First-principles data

LDA gives MoRh3Co2 [No. 187] (remark: doubtful: it includes the strain energy of another functional's geometry) a ΔEf of 0.0 eV atom⁻¹.

r2SCAN predicts that RuGe [No. 62] has an electronic DOS in a window of about ±0.2 eV centered on the Fermi energy of 0.774 states/eV per atom and an energy relative to the P213 phase of 47.03 meV atom⁻¹.

optPBE-vdW gives Co3Zn2Pb [No. 164] an electronic DOS in a window of about ±0.2 eV centered on the Fermi energy of 0.556 states/eV per atom.

PET-OMAD-S (machine-learned potential) predicts that B20 CoSi has an average volume per atom of 11 Å^3/atom.

LAK gives NiSi [C2] (remark: doubtful: it includes the strain energy of another functional's geometry) a total energy with respect to the Pmmn-ordered phase of 177.9 meV atom⁻¹.

r2SCAN gives CuBiO2 [No. 11] (remark: doubtful) a theoretical density of 7.816 g cm⁻³ and a minimum Bi–neighbor distance d_min of 2.165 angstrom.

HSE06 gives BaHfS3 [No. 148] a lattice parameter along the a axis of 6.825 angstrom, a c of 19.86 angstrom, a theoretical density of 5.123 g cm⁻³ and an average nearest-neighbor distance ⟨dNN⟩ of 2.641 angstrom.

Tersoff (force field) gives BeO [No. 136] (+1% equibiaxial strain in (100)) (remark: doubtful: the cell isn't fully relaxed) a strain energy of 2.356 meV atom⁻¹ and a mean in-plane stress σ∥ (positive = tensile) of 4.286 GPa.

LDA gives Sc4Ag2ZnAl [No. 166] a calculated bandgap of 0.0 eV.

SCAN+rVV10 predicts that AuS2Br [C2221] has a ΔEf of -0.2 eV atom⁻¹.

HSE06+BSE predicts that wurtzite-derived BeSiN2 has a refractive index at λ = 589 nm from the Bethe–Salpeter equation of 2.146.

TM gives PtTa2S2Se4 [No. 156] (remark: doubtful: it includes the strain energy of another functional's geometry) a ΔEf of -0.5 eV atom⁻¹.

SevenNet-0 (machine-learned potential) gives tetragonal Cr2B (ε_[001] = +1%, uniaxial) an average volume per atom of 9 Å^3/atom. In the lab, unstrained Cr2B (I4/mcm) shows a volume of 9.67 Å³/atom (diffraction).

HSE06 predicts that ZrCo2Sb [No. 194] has an electronic DOS in a window of about ±0.2 eV centered on the Fermi energy of 0.451 states/eV per atom.

MACE-MPA-0 (machine-learned potential) gives Fe7InAl4 [P-3m1] an elastic stiffness constant C44 of 60.78 GPa, a Poisson's ratio (Voigt–Reuss–Hill average) of 0.298, a polycrystalline P-wave velocity of 6.023 km/s, a transverse elastic wave velocity in the polycrystal of 3.231 km/s and a Debye temperature derived from elastic moduli of 456.6 K.

r2SCAN gives Nb4TiC4 [No. 87] an average volume per atom of 12 Å^3/atom.

PBEsol gives WNi3 [P63/mmc] (+2.4% biaxial strain in the (11-20) plane) an average volume per atom of 12 Å^3/atom.

HSE06+D3 predicts that C10H10F6ClN2P [No. 12] has a lattice parameter along the a axis of 12.87 angstrom, a unit-cell edge length b of 6.657 angstrom, a c of 8.376 angstrom, a theoretical density of 1.606 g cm⁻³, an average nearest-neighbor distance ⟨dNN⟩ of 1.251 angstrom and a conventional unit cell angle β of 102.7 deg.

MACE-MPA-0 (machine-learned potential) gives TiMnAg6 [No. 123] an elastic stiffness constant C44 of 45.13 GPa, a Poisson's ratio (Voigt–Reuss–Hill average) of 0.377, a polycrystalline P-wave velocity of 3.625 km/s, a transverse elastic wave velocity in the polycrystal of 1.609 km/s and a Debye temperature derived from elastic moduli of 207.6 K.

r2SCAN+D3(BJ) gives InSbSeTe2 [No. 160] (P = 8 GPa) a volumetric change of -14.09 %.

PET-OMat-S (machine-learned potential) predicts that Ti10Si6C [No. 162] has an incompressibility of 149 GPa.

mBEEF predicts that karelianite (V2O3) has a ΔEf of -2.7 eV atom⁻¹. In the lab, it shows a formation enthalpy of -296 kcal/mol (298 K).

r2SCAN predicts that HfTiAg [No. 123] has an electronic DOS in a window of about ±0.2 eV centered on the Fermi energy of 0.425 states/eV per atom and an energy relative to the I4mm phase of 3.86 meV atom⁻¹.

BEEF-vdW gives CdCu3O4 [Pm-3n] an optical reflectivity at a wavelength of 589 nm of 24.18 %, a refractive index n (λ = 589 nm) of 1.698, an optical constant k at λ = 589 nm of 1.296, a refractive index n (λ = 193 nm) of 1.344 and an optical constant k at λ = 193 nm of 1.271.

PBEsol gives AgBGe4N4 [No. 215] an average volume per atom of 30 Å^3/atom.

OFR2 gives MnFeGe [P63/mmc] an average volume per atom of 12 Å^3/atom.

PBEsol predicts that KSmTe2 [R-3m] has a ΔEf of -1.3 eV atom⁻¹.

LDA gives TaPdNi2 [P4/mmm] (remark: doubtful: it includes the strain energy of another functional's geometry) a ΔEf of -0.2 eV atom⁻¹.

MACE-MPA-0 (machine-learned potential) predicts that Mg2Si [Pnma] (at 8 GPa) has an average volume per atom of 17 Å^3/atom. Measurements on Mg2Si (Fm-3m) at ambient pressure find a volume of 21.22 Å³/atom (diffraction).

r2SCAN+D3(BJ) gives Ga5Al3Se7S [No. 156] (remark: doubtful) a me* of 0.28 m₀.

PBEsol gives Be2Zn5S5Se2 [No. 160] a me* of 0.19 m₀.

LDA (VWN) gives PdSe [P63/mmc] (remark: doubtful: it includes the strain energy of another functional's geometry) an energy relative to the R-3m phase of -55.04 meV atom⁻¹.